First-principles data

Formula  Symmetry  Functional  ΔEf [eV/atom]  experiment
thallium silver telluride TlAgTe2  I-4m2  r2SCAN, corrected for spin-orbit coupling  -0.02  formation enthalpy -62.1 kJ/mol (298 K, EMF)